DFT results

| Formula | Space group | Case | Method | Calculated direct gap E_g,dir [eV] | experiment |
|---|---|---|---|---|---|
| ordered GeS₀.₅Te₀.₅ | Cm | under uniaxial strain of -2.4% in the [100] direction | PBE | 0.663 | - |
| Y6ScGaN8 | C2/m | +3% uniaxial strain along [010] | LDA | 0.523 | - |
| ordered Sc₀.₇₅In₀.₂₅N | C2/m | - | HSE03 | 2.284 | - |
| HYO2 | Pnma | - | HSE06@PBE | 6.614 | - |
| BVO₄ | I4̄ | pressurized to 4 GPa | HSE06 | 4.625 | - |
| Cs₂PbZnBr₆ | Pmm2 | pressurized to 3 GPa | BLYP+D3 | 2.024 | - |
| ordered Cd₀.₅Zn₀.₅S₀.₅Se₀.₅ | R3m | - | PBE | 0.992 | Cd0.5Zn0.5S0.5Se0.5 (wurtzite, P63mc): band gap 2.43 eV (film, 300 K, optical transmission) |
| Sn2TeO5 | C2/c | - | PBE | 1.361 | - |
| Pb₂HfSnO₆ | P4/mmm | - | PBE0 | 4.279 | - |
| β-Ge₃N₄ | - | - | PBE+D3 | 1.869 | - |
| KYTi₂O₆ | Amm2 | - | HSE06 | 4.325 | - |
| ordered Mg₀.₅Zn₀.₅O | P3m1 | under uniaxial strain of +1% in the [0001] direction | PBE+U | 2.361 | Mg0.5Zn0.5O (alloy, P63mc): band gap 4.5 eV (film) |
| MgSn₃O₄ | P4mm | - | rev-vdW-DF2 | 1.822 | - |
| Na₂GeO₃ | Cmc2₁ | biaxially strained by -3% in the (001) plane | HSE06@PBE | 5.275 | - |
| SrSnBr₄ | P4/nmm | pressurized to 3 GPa | PBE0@PBE | 4.219 | - |
| LaYCr₂O₆ | R3 | under uniaxial strain of +2% in the [0001] direction | revPBE | 1.567 | - |
| ordered In₀.₂₅Ga₀.₂₅Sc₀.₅N | R3m | biaxially strained by +1.5% in the (0001) plane | LAK | 1.784 | - |
| ZrTi3O8 | C2/m | +2% biaxial strain in the (001) plane, other dimensions held | LDA | 1.850 | - |
| ThZr2O6 | C2/m | - | HSE06 | 6.340 | - |
| Ba2TiSnO6 | P4/mmm | -0.75% biaxial strain in the (001) plane | HSE06 | 4.100 | - |
| ordered Sn₀.₅Si₀.₅O₂ | C2 | - | PBE0 | 4.960 | - |
| Cd₂ZnS₃ | C2 | biaxially strained by +1% in the (001) plane | HSE06@PBE | 2.290 | - |
| NaLaScNbO₆ | C2/m | under uniaxial strain of +3% in the [100] direction | PBE | 3.163 | - |
| MgFBr | P6₃/mmc | - | optB88-vdW | 3.535 | - |
| HfSi2N4 | Cc | - | HSE06@PBE | 3.348 | - |
| CdSnO₃ | C2/m | +2.4% biaxial strain parallel to (100), zero out-of-plane strain | HSE06@PBE | 2.230 | unstrained CdSnO3 (Pnma): band gap 3.0 eV (powder) |
| Li₇AgO₄ | P4̄3m | in the unit cell of NaLi₇O₄ | GW (G₀W₀@PBEsol) | 4.473 | - |
| NaFeN | P6₃mc | biaxially strained by +0.5% in the (101̄0) plane | GW (G₀W₀@LDA) | 0.680 | - |
| Al3InN4 | Pm-3m | -3% uniaxial strain along [110] | PBEsol | 3.319 | - |
| Co₃InSnS₂ | R3̄m | - | mBJ | 0.561 | - |
| marcasite FeS₂ | - | biaxially strained by -1.5% in the (001) plane | HSE06 | 2.747 | - |
| BN | Fmm2 | under uniaxial strain of -3% in the [001] direction | r²SCAN | 5.305 | BN (hexagonal layered, P63/mmc): smallest direct gap 6.36 eV (film, 300 K, photocurrent excitation spectroscopy) |